Calculated properties

DFT-HSE06 run on SrAl2O4 in P21, -0.5% biaxial strain parallel to (100) finished: calculated Eg = 5.99 eV [expt.: unstrained SrAl2O4 (P21): optical gap 6.5 eV (onset of fundamental absorption in VUV spectra)]
DFT-r2SCAN run on CaPtO3 in P6322 finished: mean atomic volume = 13.7 Å^3/atom [expt.: CaPtO3 (Cmcm): volume 11.40 Å³/atom (diffraction)]
optPBE-vdW run on Be2SnPbP4 in I-4 (remark: doubtful: the gap is so narrow that the bands may be inverted) finished: mh* (harmonic average over directions) = 0.183 m_0
DFT-r2SCAN run on Ta3Pt3Cu4 in P3m1 finished: average DOS within approximately ±0.2 eV of the Fermi level = 0.513 states/eV per atom
r²SCAN+rVV10 run on Hf3TiAu6 in Amm2 finished: average DOS within approximately ±0.2 eV of the Fermi level = 0.511 states/eV per atom, spin polarization P close to the Fermi level = -1.32 %, largest single-site spin moment (m_max) = 1.019 μB
DFT-r2SCAN run on Zn3NbAu4 in P4/mmm finished: c33 = 169.8 GPa, c44 = 67.63 GPa, Poisson's ratio (Voigt–Reuss–Hill average) = 0.374, polycrystalline P-wave velocity = 3.822 km s⁻¹, isotropic aggregate VS = 1.713 km s⁻¹, Debye temperature from elastic constants = 228.0 K
DFT-PBE run on V6FeNi6 in R-3m finished: largest single-site spin moment (m_max) = 0.310 μB
DFT-r2SCAN run on LiAgAlInS4 in I-4, +0.75% shear strain between [001] and [100] finished: average electron effective mass = 0.30 m_0
DFT-HSE06 run on SrLaPSe in R3m finished: a-axis lattice constant = 4.351 angstrom, c = 21.50 angstrom, calculated density = 4.754 g/cm^3, mean NN distance = 3.031 angstrom
DFT-PBEsol run on MoFeIr2 in P4/mmm, +1.2% [001] uniaxial strain finished: mean atomic volume = 13.4 Å^3/atom
PET-OMat-S (machine-learned potential) run on Mn4FeAl5 in P4/mmm (remark: doubtful: it relaxed to a cell whose proportions differ from the given one's by over 8%) finished: c44 = 119.6 GPa, Poisson's ratio (Voigt–Reuss–Hill average) = 0.264, polycrystalline P-wave velocity = 6.889 km s⁻¹, isotropic aggregate VS = 3.902 km s⁻¹, Debye temperature from elastic constants = 549.2 K
DFT-HSE06 run on TiMnPd6 in P4/mmm (remark: doubtful: it includes the strain energy of another functional's geometry) finished: ΔHf = -0.66 eV atom⁻¹
LAK run on CdZn3S3Se in Amm2 finished: ΔHf = -0.98 eV atom⁻¹
DFT-r2SCAN run on Na2SeO4 in Cmcm, +1.5% uniaxial strain along [010], other dimensions held finished: mean NN distance = 1.844 angstrom, minimum distance from O to its nearest neighbors = 1.645 angstrom, longest O–neighbour distance in the first coordination sphere = 1.665 angstrom
DFT-r2SCAN run on Ti2Cu3 in P4/nmm, +1.2% biaxial strain in the (001) plane finished: a-axis lattice constant = 3.155 angstrom, c = 13.77 angstrom, calculated density = 6.936 g/cm^3, mean NN distance = 2.587 angstrom, minimum distance from Cu to its nearest neighbors = 2.551 angstrom, longest Cu–neighbour distance in the first coordination sphere = 3.155 angstrom [expt.: unstrained Ti2Cu3 (tetragonal, P4/nmm): a = 3.13, c = 13.95 Å]
HISS run on PdPtB in Fdd2 finished: calculated Eg = 0.00 eV
DFT-PBEsol run on HfZrIr2Co2In2 in P-4m2, -2.4% equibiaxial strain in (001), other strain components zero (remark: doubtful) finished: energy difference ΔE with respect to the unstrained lattice = 25.35 meV atom⁻¹
sX-LDA run on antiperovskite Sr3GeO in Pnma, +1.5% biaxial strain parallel to (001) finished: calculated Eg = 0.46 eV
MACE-MPA-0 (machine-learned potential) run on NiAlPb in F-43m finished: Voigt–Reuss–Hill shear modulus = 30.38 GPa, VRH-averaged elastic modulus E = 79.95 GPa, c11 = 120.2 GPa, c12 = 48.35 GPa, c44 = 27.17 GPa, Poisson's ratio (Voigt–Reuss–Hill average) = 0.316
evGW0@r²SCAN run on InGa4PSb4 in I-4, keeping the InAl4PSb4 lattice finished: calculated Eg = 0.96 eV
DFT-PBEsol run on BaBiBS4 in C2/m finished: ΔHf = -0.97 eV atom⁻¹
DFT-HSE06 run on MgCdHg4Zn2Te8 in Cm finished: calculated Eg = 0.74 eV
DFT (LDA) run on MoSnS2Te2 in P-3m1, keeping the ZrSnS2Te2 lattice finished: spin polarization P close to the Fermi level = 8.20 %, largest single-site spin moment (m_max) = 1.496 μB
DFT-r2SCAN run on CuIn5 in P4/mmm finished: mean atomic volume = 23.2 Å^3/atom